First-principles data

Crystal & Symmetry & Case & Method & Remark & Result & measured \\
\hline
L21 Ni$_{2}$NbAl & - & - & r2SCAN+rVV10 & - & enthalpy of formation -0.45 eV per atom & - \\
monoclinic potassium indium sulfide KInS$_{2}$ & #15 & - & r2SCANh & - & enthalpy of formation -1.19 eV per atom & - \\
YMnO3 & P63cm & - & SCAN & - & spin moment at the Mn site 3.13 μB & ordered moment = 2.9 μB (hexagonal, for Mn, 30 K, neutron powder diffraction) \\
rock-salt LiCl & #225 & - & rVV10 & without LO-TO splitting & highest optical phonon frequency at Γ 188 cm-1 & LiCl (Fm-3m): highest zone-centre phonon = 201 cm⁻¹ (film, far-infrared transmission) \\
gamma-CuI & - & - & HSEsol & - & ε(0) 6.4 & static permittivity = 6.5 \\
zinc-blende ZnSe & - & - & DFT (LDA) & - & atomic volume 21.6 Å³/atom & volume = 22.55 Å³/atom (diffraction) \\
orthorhombic Ba$_{3}$GeS$_{5}$ & #62 & on the r2SCAN+rVV10 structure & G0W0@HSE06 & - & calculated band gap 4.03 eV & band gap = 3.0 eV (orthorhombic, single crystal) \\
SrIn2As2 & P63/mmc & - & r2SCAN+rVV10 & - & shear modulus (isotropic average) 33.2 GPa; isotropic modulus of elasticity E 82.2 GPa; ν (polycrystalline) 0.239; elastic stiffness coefficient c$_{11}$ 99.1 GPa; elastic stiffness coefficient c$_{12}$ 29.0 GPa; elastic stiffness coefficient c$_{13}$ 29.7 GPa & - \\
zinc-blende ZnS & F-43m & - & DFT (LDA) & - & Γ-point TO mode frequency 291 cm-1 & zone-centre TO phonon = 274 cm⁻¹ (cubic, 300 K) \\
D022 TaPd$_{3}$ & - & - & HSEsol & - & enthalpy of formation -0.61 eV per atom & formation enthalpy = -144.4 kJ/mol (direct synthesis calorimetry at 1473 K) \\
Na2IrO3 & C2/m & - & B3LYP & - & magnetic moment 0.17 Bohr magnetons per atom & - \\
C15 GdFe$_{2}$ & #227 & - & rev-vdW-DF2 & - & a-axis lattice constant 7.219 Å & a = 7.43 Å (MgCu2 type, powder, X-ray diffraction) \\
orthorhombic BaI$_{2}$ & - & - & PET-MAD (a learned potential that was trained on r2SCAN), at its own relaxed structure and not DFT's & - & atomic volume 42.8 Å³/atom & volume = 42.18 Å³/atom (diffraction) \\
hexagonal intermetallic Mn$_{3}$Sn & #194 & - & revPBE+D3 & - & a-axis lattice constant 5.414 Å; c lattice constant 4.338 Å & a = 5.67, c = 4.53 Å (diffraction) \\
trigonal manganese niobium oxide Mn$_{4}$Nb$_{2}$O$_{9}$ & #165 & - & r2SCAN+rVV10 & - & cohesion energy 6.01 eV per atom & - \\
alpha-Dy$_{2}$S$_{3}$ & - & - & optB86b-vdW & - & a-axis lattice constant 7.245 Å; lattice parameter b 3.863 Å; c lattice constant 15.083 Å & a = 7.282, b = 3.878, c = 15.14 Å (295 K, powder X-ray diffraction, on the paper's own axes) \\